Computed values

| compound | space group | system | method | result | experiment |
|---|---|---|---|---|---|
| barium manganese trioxide | P6_3cm, hexagonal | uniaxial strain ∥ [0001]: -0.5% | PBE | largest atomic spin magnetic moment 2.652 μ_B | BaMnO3 (P63cm): ordered moment 1.31 μB (for Mn, at 1.7 K, by neutron diffraction, on a powder) |
| hexagonal WSi2 | P6222 | - | MACE-MPA-0+D3(BJ) (machine-learned potential) | wavenumber of the lowest-lying optical phonon at the Brillouin zone centre (negative if imaginary) 129.0 cm⁻¹ | - |